DFT results

1. SnSSe (space group P3m1, trigonal): LDA average volume per atom 23.2 A^3/atom
2. GeBi₂Te₄ (space group R3m, rhombohedral), -3% equibiaxial strain in (0001): optB88-vdW average volume per atom 33.9 A^3/atom; vs observed: unstrained GeBi2Te4 (R-3m): volume = 29.61 Å³/atom (diffraction)
3. RuPtS4 (space group Cmmm), at 6 GPa: PBEsol average volume per atom 16.8 A^3/atom
4. Sn (space group Imma): PBE+SOC average volume per atom 28.4 A^3/atom; vs observed: Sn (I41/amd): volume = 27.05 Å³/atom (diffraction)